Simulation summary

Heusler Co2FeGe in Fm-3m
functional: PBE
magnetic moment per atom: 1.40 Bohr magnetons per atom
expt.: saturation moment per atom 1.48 μB (Heusler)

MgZn7S6Se2 in P3m1, trigonal
functional: PET-OMat-S (machine-learned potential)
atomic volume: 21.4 Å3/atom

Ge3Si5 in P3m1, trigonal, shear strain of +5.4% between the [1-100] and [11-20] directions
functional: PBE
elastic strain energy: 11.32 meV/atom
shearing stress: 3.052 GPa

Ta2O5 in Cmmm, +4.5% biaxial strain in the (001) plane
functional: PET-MAD-S 1.6 (machine-learned potential)
atomic volume: 15.0 Å3/atom
expt.: unstrained Ta2O5 (Pmmm): volume 12.73 Å³/atom (diffraction)

hafnium(IV) silicate (HfSiO4) in Fmmm, orthorhombic
functional: r2SCAN
average electron effective mass: 0.76 m_e

TiMo2ReS8 in P3m1
functional: PBE+D3(BJ)
largest local magnetic moment (spin contribution): 0.276 Bohr magnetons

Li6CoCl8 in Fm-3m, -0.8% biaxial strain in the (111) plane
functional: PBEsol
magnetic moment per atom: 0.20 Bohr magnetons per atom

HgO in F-43m
functional: PW91
polycrystalline P-wave velocity: 3.048 km/s
v_t (polycrystal): 0.774 km/s
Debye characteristic temperature from elastic data: 99.32 K

CsBaInP2 in P-4m2
functional: LDA
remark: doubtful: it includes the strain energy of another functional's geometry
ΔE_f: -0.34 eV atom⁻¹

Ge3SiC2 in P3m1, trigonal, at a pressure of 4 GPa
functional: r2SCAN
atomic volume: 16.0 Å3/atom

Zr3O in P6322, hexagonal, biaxially strained by +0.5% in the (10-10) plane
functional: PBEsol
elastic strain energy: 0.524 meV/atom
mean biaxial stress (tension positive): 1.071 GPa

In3GaP4 in P-43m
functional: PBE
softest optical mode frequency at q = 0 (negative if unstable): 65.99 1/cm

InAg3O2 in R-3m, rhombohedral
functional: SevenNet-0 (machine-learned potential)
K_0: 55 GPa

CsO in Immm, +3% uniaxial strain along [001], other dimensions held
functional: WC
average electron effective mass: 0.60 m_e

BeSe in P42/mnm
functional: PBEsol
average electron effective mass: 0.46 m_e

4H-germanium, biaxially strained by +1.5% in the (10-10) plane
functional: GFN1-xTB (tight binding)
remark: without LO-TO splitting
maximum zone-center phonon frequency (no LO-TO splitting): 226 1/cm
expt.: unstrained Ge (diamond, Fd-3m): highest zone-centre phonon 300.7 cm⁻¹ (single crystal, 298 K, Raman scattering)